Computed values

Co (space group Fm$\bar{3}$m, cubic); DFT (PBEsol); DOS within ~0.2 eV of E$_F$ 1.125 states/eV per atom; mean Fermi speed 3.856 10⁵ m/s; DOS spin polarization near E$_F$ -73.22 %; Voigt–Reuss–Hill shear modulus 117.7 GPa; Young's modulus (Voigt–Reuss–Hill average) 303.3 GPa; elastic stiffness c11 333.0 GPa [observed: Young's modulus 199.7 GPa (β (fcc), 298 K), C11 225 GPa (298 K); Co (hcp (A3), P63/mmc): shear modulus 79.92 GPa]
RbCrV$_2$O$_7$ (space group P2/c, monoclinic); PBE+U; largest on-site spin moment 2.920 Bohr magnetons
Ti$_5$Pt$_5$Ge$_3$Si$_2$ (space group R3m, rhombohedral); SevenNet-0 (machine-learned potential) (remark: without LO-TO splitting); highest phonon wavenumber at q = 0 (without LO–TO splitting) 265 cm^-1
TaMoS$_4$, free-standing 2D crystal; DFT (PBEsol); a-axis length 3.232 angstrom; lattice parameter b 5.609 angstrom; avg. NN distance r$_{NN}$ 2.414 angstrom; vertical distance between the top and bottom atoms 3.112 angstrom
marcasite-type RuAs2 (space group Pnnm), +1% biaxial strain in the (001) plane; r2SCAN meta-GGA (remark: without LO-TO splitting); highest phonon wavenumber at q = 0 (without LO–TO splitting) 293 cm^-1
MgCdTe$_2$ (space group P3m1, trigonal); PBEsol+D3(BJ) (remark: doubtful); average electronic part of the relative permittivity 6.978; orientationally averaged refractive index in the long-wavelength limit 2.642
PdPt (space group R$\bar{3}$m, rhombohedral); DFT-LDA; calculated density 17.39 g cm⁻³; avg. NN distance r$_{NN}$ 2.726 angstrom; a-axis length 2.726 angstrom; lattice constant c 13.42 angstrom; average of the 12 shortest interatomic distances from the Pt site 2.731 angstrom
Cs$_2$LiLaCl$_6$ (space group I4/mmm, tetragonal); DFT (PBE); a-axis length 7.667 angstrom; lattice constant c 10.84 angstrom; calculated density 3.255 g cm⁻³; avg. NN distance r$_{NN}$ 2.893 angstrom [observed: Cs2LiLaCl6 (elpasolite, Fm-3m): density 3.3 g/cm³ (single crystal, Ce-doped)]
Pb2HfTiO6 (space group R3m); DFT (PBEsol); bulk modulus B$_0$ 144 GPa
NiRu$_3$Si$_8$ (space group Pm$\bar{3}$m, cubic); vdW-DF-C09; volume per atom 15 Å3/atom
willemite-II Si3N4 (space group I-43d); DFT (PBE) (remark: without LO-TO splitting); highest phonon wavenumber at q = 0 (without LO–TO splitting) 906 cm^-1 [observed: Si3N4 (P63/m): highest zone-centre phonon 1047 cm⁻¹ (Raman)]
KNa2Ni2F7 (space group I4/mmm); PBE+U; net magnetic moment μ 0.0 μ_B/atom
SiGe$_7$ (space group P$\bar{4}$3m, cubic); DFT (PBE); a-axis length 5.726 angstrom; calculated density 4.745 g cm⁻³; avg. NN distance r$_{NN}$ 2.464 angstrom
Cr1 Gd2 O8 Si1 (space group I4̄), same cell size and shape as Gd₂SiMoO₈; DFT (PBEsol); avg. NN distance r$_{NN}$ 1.785 angstrom; average of the 4 shortest interatomic distances from the Cr site 1.660 angstrom
MgO (space group Fm$\bar{3}$m, cubic), +0.8% equibiaxial strain in (001); DFT (PBE); electron effective mass 0.35 m_0
CsRb$_2$EuBi$_4$ (space group Cmcm, orthorhombic); PBE+U; volume per atom 46 Å3/atom